First-principles data

When Rb2KCs3O6 [Imm2, orthorhombic] is calculated with RS-DDH, the calculated Eg (direct) is 4.554 eV. When Mg5Hg2S4Se3 [R3m, rhombohedral] is calculated with hybrid DFT (HSE06), the calculated Eg (direct) is 1.176 eV. We ran HSE03 on Li5HCl4 [I4/mmm] (+2% uniaxial strain along [110]) and found that its calculated Eg (direct) is 5.563 eV. When SiO2 (P42/mnm) is measured, the optical gap is 8.75 eV (single crystal, 290 K, optical absorption threshold). We ran DFT (LDA) on silica [P-3m1, trigonal] and found that its calculated Eg (direct) is 6.633 eV. When AsOF [Cc, monoclinic] (+2% (100) biaxial strain) is calculated with DD-r2SCANH, the calculated Eg (direct) is 7.606 eV. When CdGeAl2O5 [P3m1, trigonal] is calculated with hybrid DFT (HSE06), the calculated Eg (direct) is 2.996 eV. We ran DD-r2SCANH on thortveitite (scandium disilicate) and found that its calculated Eg (direct) is 8.121 eV. When BiGa2Ir4Nb4Sb [I-4, tetragonal] (under +6.75% shear between [110] and [001]) is calculated with r2SCANh+SOC, the calculated Eg (direct) is 1.079 eV. When Sc2S2Te [I4/mmm, tetragonal] is calculated with r2SCAN+rVV10, the calculated Eg (direct) is 1.011 eV. When InRhNbLi [F-43m, cubic] is calculated with hybrid DFT (HSE06), the calculated Eg (direct) is 1.456 eV, the Voigt–Reuss–Hill shear modulus is 74.15 GPa, the VRH Young's modulus is 191.9 GPa, the C11 is 224.3 GPa, the C12 is 120.7 GPa and the C44 is 94.26 GPa. When Al3In2AsSb4 [R3m, rhombohedral] is calculated with hybrid DFT (HSE06), the calculated Eg (direct) is 0.528 eV and the orientationally averaged effective hole mass (harmonic average) is 0.170 mₑ. We ran HSEsol on potassium trichlorocuprate(I) [I4/mmm, tetragonal] and found that its calculated Eg (direct) is 3.779 eV. We ran DD-r2SCANH on HgGaAlSe3Te [P1] and found that its calculated Eg (direct) is 2.134 eV. We ran DFT-PBEsol on MgAl2TiO6 [P-3m1] (on the lattice of MgAl2ZrO6) and found that its calculated Eg (direct) is 0.322 eV. We ran hybrid DFT (HSE06) on stannite-type InMn2CuSe4 (uniaxial [110] strain of +1%, laterally clamped) and found that its calculated Eg (direct) is 1.864 eV, its orientationally averaged effective hole mass (harmonic average) is 0.588 mₑ, its maximum site-projected spin moment is 4.522 Bohr magnetons, its energy difference ΔE with respect to the unstrained lattice is 0.680 meV/atom and its applied uniaxial stress (σ > 0 for tension) is 0.834 GPa. We ran hybrid DFT (HSE06) on Hf4Ba5O13 [I4/mmm, tetragonal] (uniaxial [001] strain of -2%) and found that its calculated Eg (direct) is 5.219 eV. When AlRhRuTi [F-43m, cubic] is calculated with MS1, the calculated Eg (direct) is 0.307 eV. We ran GW (G₀W₀@PBEsol) on C6H2Br2N2O [P212121, orthorhombic] and found that its calculated Eg (direct) is 4.159 eV. When GaAlIn8P6As4 [C2, monoclinic] is calculated with hybrid DFT (HSE06), the calculated Eg (direct) is 1.133 eV. When PbSnZnSe3 [P3m1] is calculated with B3LYP, the calculated Eg (direct) is 2.171 eV. We ran B3LYP on cesium lead iodide [Cmcm, orthorhombic] (+1.6% (001) biaxial strain) and found that its calculated Eg (direct) is 3.510 eV and its median optical transition energy E_med is 5.940 eV. When AlGa2B3N6 [P-62m, hexagonal] is calculated with HSE06+D3, the calculated Eg (direct) is 3.332 eV. We ran DFT (r2SCAN) on Zn2PbO3 [Immm, orthorhombic] (pressure: 2.5 GPa) and found that its calculated Eg (direct) is 2.265 eV. We ran AM05 on KNbO3 [Amm2] (at 2.5 GPa) and found that its calculated Eg (direct) is 2.757 eV. When SbAlCl6 [C2/m, monoclinic] ((010)-plane biaxial strain: +1%, cell clamped out of plane) is calculated with GW (G₀W₀@r2SCAN), the calculated Eg (direct) is 6.181 eV. We ran hybrid DFT (HSE06) on RbKH2I4 [I422] (-1.5% uniaxial strain along [100]) and found that its calculated Eg (direct) is 4.679 eV, its energy difference ΔE with respect to the unstrained lattice is 0.324 meV/atom and its applied uniaxial stress (σ > 0 for tension) is -0.175 GPa. When C13H12N2O2 [P-1, triclinic] (pressure: 1 GPa) is calculated with r2SCAN-L, the calculated Eg (direct) is 2.274 eV. We ran DFT (r2SCAN) on Al4N3P [Cm] (on the lattice of Ga4N3P) and found that its calculated Eg (direct) is 0.690 eV. We ran r2SCAN+D3(BJ) on InLuCl2Br4 [C2, monoclinic] (constrained to the YLuCl2Br4 lattice) and found that its calculated Eg (direct) is 3.210 eV. When PdO2F2 [P-1, triclinic] (+1.6% (100) biaxial strain) is calculated with HSE06+D3(BJ), the calculated Eg (direct) is 2.147 eV. We ran hybrid DFT (HSE06) on Si3Ge7 [I-4m2, tetragonal] (uniaxial [100] strain of +1.6%) and found that its calculated Eg (direct) is 0.770 eV, its energy difference ΔE with respect to the unstrained lattice is 2.322 meV/atom and its applied uniaxial stress (σ > 0 for tension) is 2.137 GPa. We ran DD-RSH-CAM on CdK2GeO4 [I-4, tetragonal] and found that its calculated Eg (direct) is 5.887 eV.